DFT results

PBEsol run on O3 Sn1 Ti1 in P21/m, monoclinic, (0 1 0) facet, 7.5 Å thick film finished: ionization potential = 5.93 eV
PBEsol run on Sn2SeTe in Pmc21 finished: Hill shear modulus = 18.96 GPa, aggregate Young's modulus Y (VRH) = 47.52 GPa, VRH Poisson's ratio = 0.253, polycrystalline longitudinal sound velocity = 2.989 km/s, transverse acoustic velocity v_T in polycrystalline form = 1.718 km/s, θ_D from the mean sound velocity = 185.5 K
GFN1-xTB (tight binding) run on C4 Ge3 Si1 in Amm2, orthorhombic finished: B_0 = 164 GPa
PBEsol run on Co8 Rh1 in I4/mmm, tetragonal, (1 0 0) facet, 7.5 Å thick film finished: theoretical bandgap energy = 0.00 eV
evGW0@r²SCAN run on O8 Si3 Zr1 in Cmmm, orthorhombic finished: theoretical largest gap near E_F = 5.485 eV, theoretical E_LUMO − E_HOMO = 5.485 eV
r²SCAN run on Ag1 Cu4 in I4/mmm, tetragonal finished: lattice parameter a = 2.678 Å, lattice parameter c = 17.64 Å, density ρ = 9.503 g/cm3, average nearest-neighbor distance ⟨d_NN⟩ = 2.531 Å, separation of the closest pair of atoms = 2.493 Å
HSE06+D3(BJ) run on Ir1 Se4 Sn1 in C2/m, monoclinic, 2D sheet, 2-layer slab finished: work function = 6.15 eV
PBEsol run on Rh8Co in I4/mmm (remark: not the ground state) finished: transverse acoustic velocity v_T in polycrystalline form = 3.652 km/s, θ_D from the mean sound velocity = 511.1 K
WC run on LiMgH3 in R-3, (11-20) surface, 9.9 Å film finished: ionization potential = 5.27 eV
MS-B86bl run on C7 Ta6 Ti1 in R-3m, rhombohedral, Mo_Ta (site 3 of 3), doped with 16.7% molybdenum finished: electronic DOS in a window of about ±0.4 eV centered on the Fermi energy = 0.345 states/eV per atom
BLYP run on Ca1 F12 Ni4 Sr1 in C2/m, monoclinic (remark: doubtful: it includes the strain energy of another functional's geometry) finished: mixing enthalpy with respect to P-31m SrNi2F6 and P-31m CaNi2F6 = 4.855 meV atom⁻¹
HSE12 run on Al2 As1 Cu1 Se2 in I-4m2, tetragonal finished: theoretical E_g (direct) = 2.184 eV
mBEEF run on As1 In2 Sb1 in P4/nmm, tetragonal finished: theoretical bandgap energy = 0.00 eV; vs experimental value: InAs0.50Sb0.50 (alloy, zinc blende, F-43m): band gap 0.11 eV (film, 5 K, magneto-infrared transmission)
PBEsol+DMFT run on Co3 Fe1 Ni3 in P63/m, hexagonal, (0001) facet, 10.0 Å thick film finished: largest lasting magnetic moment of any d shell in the paramagnetic regime = 2.660 μ_B, max. d-shell μ_inst = 2.835 μ_B
HSE06 run on hexagonal LaBr3 in P63/m, hexagonal finished: theoretical largest gap near E_F = 4.638 eV, theoretical E_LUMO − E_HOMO = 4.638 eV; vs experimental value: optical gap 5.4 eV (10 K, synchrotron luminescence excitation spectra)
r²SCAN+SOC run on Al2 Ga2 Mg1 in I4/mmm, tetragonal, (1 0 0) facet, 8.2 Å thick film finished: work function = 4.39 eV